First-principles data

[HSE06+D3(BJ)] Sn4Se5S3 (space group Pm) (remark: doubtful): harmonic mean of the directional hole effective masses = 0.556 mₑ
[PBEsol] KIrO2 (space group P-3m1): elastic tensor component C13 = 37.71 GPa, elastic tensor component C33 = 240.1 GPa, elastic tensor component C44 = 21.59 GPa, ν_VRH = 0.314, longitudinal wave speed c_L in a polycrystal = 4.758 km/s, transverse sound velocity v_t of the polycrystalline aggregate = 2.479 km/s
[PET-OMat-S (machine-learned potential)] Fe6BSi2 (space group P-62m), -1.5% biaxial strain in the (0001) plane: cell volume per atom = 10.6 Å3/atom
[r²SCAN] Nb2FeCo2 (space group Immm) (remark: doubtful: it includes the strain energy of another functional's geometry): ΔE_f = 0.05 eV per atom
[mBEEF] Sr2Pd3AgBi4 (space group P-4m2): density of electronic states g(E) within roughly 0.2 eV on either side of the Fermi level = 0.393 states/eV per atom
[AM05] LaVS4 (space group I41/a): ΔE_f = -1.28 eV per atom
[HSE06] δ-AuSn: cell volume per atom = 23.0 Å3/atom; vs lab value: volume = 22.35 Å³/atom (diffraction)
[r²SCAN] Cs4Ag2PAs (space group Amm2), biaxially strained by -0.8% in the (100) plane: harmonic mean of the directional hole effective masses = 1.113 mₑ, total energy per atom referenced to zero strain = 0.567 meV atom⁻¹, ⟨σ_∥⟩ (tension positive) = -0.285 GPa